First-principles data

At the GGA-PBE level, RhIr (Pmmm) (-1.5% uniaxial strain along [001]) shows a mean atomic volume of 14.2 Å³ per atom. According to GLLB-SC, a sheet of CdPbBr₄ (-0.5% biaxial strain in its plane) has an effective mass of electrons of 0.63 mₑ. According to GGA-PBE, Ni₂NdGe₂ (I4/mmm) has a magnetization M of 0.72 Bohr magnetons per atom. At the GGA-PBE level, TaBaO₃ (Pm3̄m) (remark: doubtful) shows an average DOS within approximately ±0.2 eV of the Fermi level of 0.243 states/eV per atom. At the GGA-PBEsol level, a sheet of Fe2STe (+4.8% uniaxial strain in its plane, at right angles to a shortest lattice vector) (remark: doubtful) shows a calculated energy band gap of 0.00 eV. According to r²SCAN+D3(BJ), VO₄ (C2/c) has an E_f of -1.20 eV per atom. According to rev-vdW-DF2, Sc₂Ge₂Se₅ (P3̄m1) has an effective mass of electrons of 0.24 mₑ. According to PET-MAD-S 1.6 (machine-learned potential), Ga₂Al₂P₂AsSb (Cm) (-1.5% biaxial strain in the (100) plane) has a mean atomic volume of 22.5 Å³ per atom. At the SCAN level, InSbPAs (Pmm2) shows an average DOS within approximately ±0.2 eV of the Fermi level of 0.177 states/eV per atom. According to PET-OMat-S (machine-learned potential), CoFe₂MnB₂ (Cm) (remark: without LO-TO splitting) has a maximum zone-center phonon frequency (no LO-TO splitting) of 560 cm-1. At the revTPSS level, VTaHfC₃ (C2/c) shows an average DOS within approximately ±0.4 eV of the Fermi level of 0.411 states/eV per atom. According to GGA-PBE, ordered Si₀.₅Sn₀.₅ (C2/c) (-0.5% biaxial strain in the (001) plane) has a lattice constant a of 8.537 Å, a b-axis lattice constant of 8.533 Å, a c lattice constant of 7.298 Å, a D_calc of 4.470 g cm⁻³, a mean nearest-neighbour (NN) spacing of 2.501 Å and a min. Si–1NN distance of 2.381 Å. At the TPSS level, ordered Si₀.₅Ge₀.₁₂₅Sn₀.₃₇₅ (P2) shows an E_f of 0.15 eV per atom. According to PET-OMat-S (machine-learned potential), Ga₃In₃N₄As₂ (Cm) (+1% biaxial strain in the (001) plane) has an elastic strain energy of 1.065 meV per atom and a mean in-plane stress σ∥ (positive = tensile) of 0.994 GPa. At the r²SCAN+rVV10 level, CaB6 (Pm-3m) (+1.6% biaxial strain in the (110) plane) shows an elastic strain energy of 4.791 meV per atom and a mean in-plane stress σ∥ (positive = tensile) of 4.613 GPa. According to DFT-LDA, 2H-SnS₂ (P3̄m1) (remark: doubtful: it includes the strain energy of another functional's geometry) has an E − E(Fd3̄m) of -3.81 meV per atom. According to rev-vdW-DF2, ScGe₂SbSe₅ (P3m1) (-2.25% biaxial strain in the (0001) plane) has a mean atomic volume of 23.4 Å³ per atom. According to r²SCAN, SnTaC₂ (P6₃mc) (at 5 GPa) has a calculated energy band gap of 0.00 eV. According to PW91, Mo₅TaN₆ (P6̄m2) has an average DOS within approximately ±0.4 eV of the Fermi level of 0.516 states/eV per atom. According to r²SCAN+rVV10, NaLuTi2O6 (Amm2) (at 5 GPa) has a hole effective mass (harmonic mean over directions) of 1.415 mₑ. According to GGA-PBEsol, beta′-RuNb (at 3 GPa) has a lattice constant a of 3.018 Å, a c lattice constant of 3.353 Å, a D_calc of 10.55 g cm⁻³ and a mean nearest-neighbour (NN) spacing of 2.714 Å. Measurements on RuNb (P4/mmm) at ambient pressure find a = 3.053, c = 3.408 Å (diffraction). At the revPBE level, Re₂MoTi (Fm3̄m) shows a mean atomic volume of 15.4 Å³ per atom. According to SCAN, WVC₂ (Pmm2) has a calculated energy band gap of 0.00 eV. According to GGA-PBEsol, Al₂InBP₄ (P3m1) (-0.75% uniaxial strain along [0001]) (remark: without LO-TO splitting) has a maximum zone-center phonon frequency (no LO-TO splitting) of 682 cm-1.